DFT results

Formula  Space group  Case  expt.  Functional  Remark  Result
Mo2Ca3O7  Cc  -  -  r²SCAN+U  -  mass density 4.62 g cm⁻³; energy above the convex hull of competing phases 10 meV/atom
InRhAu2  P4/mmm  -  -  r2SCAN meta-GGA  -  magnetization M 0.00 μ_B/atom
Ag3PS4  Cm  spin polarization neglected  Ag3PS4 (Pmn21): band gap 2.43 eV (powder, diffuse reflectance)  HSE06 hybrid DFT  -  calculated min. direct gap 2.45 eV; mass density 4.56 g cm⁻³
Fe2BaH6  P6/mmm  -  -  r2SCAN meta-GGA  -  volume 10.3 Å^3/atom
Ni7Ca3B2  P63/mmc  -  -  r2SCAN meta-GGA  -  mass density 5.79 g cm⁻³; energy above the convex hull of competing phases 8 meV/atom; cohesive energy 4.58 eV atom⁻¹; density of states at the Fermi level 0.31 per eV per atom
ordered Mg0.4Cd0.6Te0.2S0.8  Cmc21  -  -  r2SCAN meta-GGA  -  magnetization M 0.00 μ_B/atom
VCuAg2Te4  P-42m  -  -  r²SCAN+rVV10  -  volume 29.1 Å^3/atom
Ni2CoTi  Amm2  -  -  r²SCAN+DMFT at 600 K with a fixed double counting, paramagnetic  -  PM-state E_gap (DMFT) 0.0 eV; DMFT quasiparticle mass enhancement m*/mb 1.49; Sommerfeld constant per formula unit calculated within DMFT 12.6 mJ/(mol K²); largest single-axis instantaneous local moment from dynamical mean-field theory 1.59 Bohr magnetons; largest long-time local moment (z component, paramagnetic DMFT) 0.33 Bohr magnetons
BaTeO3  P21/m  -  -  r²SCAN+rVV10  -  shear modulus G 26 GPa; Young's modulus 67 GPa
MnSe2O6  P21/c  -  -  r²SCAN+U  -  ΔHf -1.21 eV atom⁻¹
PON9  P21/c  -  -  HSE06+D3  -  calculated min. direct gap 5.61 eV; mass density 1.83 g cm⁻³; energy above the convex hull of competing phases 684 meV/atom
TiTaN  P3m1  -  -  r2SCAN meta-GGA  -  volume 12.8 Å^3/atom
S2Br2  Aea2  -  -  r²SCAN+D4  -  shear modulus G 6 GPa; Young's modulus 14 GPa
Ga2SrGe2O8  P21/c  -  -  HSE06 hybrid DFT  -  calculated min. direct gap 5.16 eV
thortveitite-type V2Zn2O7  -  -  -  r2SCAN meta-GGA  -  magnetization M 0.00 μ_B/atom
CoMn2Ge  I-4m2  (100) slab  -  r2SCAN meta-GGA  -  workfunction 4.40 eV
MnPrO4  I41/amd  -  -  r²SCAN+U  4f moments left out  maximum atomic magnetic moment μ_max 1.53 Bohr magnetons; magnetic polarization J 0.00 T; FM stabilisation energy against the most favourable competing order -5 meV per magnetic atom
VLiCs2O4  Cmc21  -  -  HSE06 hybrid DFT  -  bulk modulus calculated with the HSE06 hybrid functional 27 GPa; shear modulus calculated with the HSE06 hybrid functional 11 GPa; E (HSE06) 29 GPa
Y3Ni2Cu9  Immm  -  -  PBEsol+DMFT at 600 K with a fixed double counting, paramagnetic  -  PM-state E_gap (DMFT) 0.0 eV; DMFT quasiparticle mass enhancement m*/mb 1.09; Sommerfeld constant per formula unit calculated within DMFT 16.0 mJ/(mol K²); largest single-axis instantaneous local moment from dynamical mean-field theory 0.96 Bohr magnetons; largest long-time local moment (z component, paramagnetic DMFT) 0.05 Bohr magnetons
Al2Pd2La  P4/nmm  (110) slab  -  r2SCAN meta-GGA  -  surface formation energy 1.38 J/m2
ordered BeGeAs1.5P0.5  C2  (110) slab  -  r2SCAN meta-GGA  -  surface formation energy 1.04 J/m2
infinite-layer SrFeO2  P4/mmm  (112) surface  -  r2SCAN meta-GGA  -  ionization potential (IP) 3.79 eV
GaVNbC  P-3m1  -  -  r2SCAN meta-GGA  -  ΔHf -0.56 eV atom⁻¹
Sr5FeMo4O15  C2/m  -  -  r2SCAN meta-GGA  -  ΔHf -2.62 eV atom⁻¹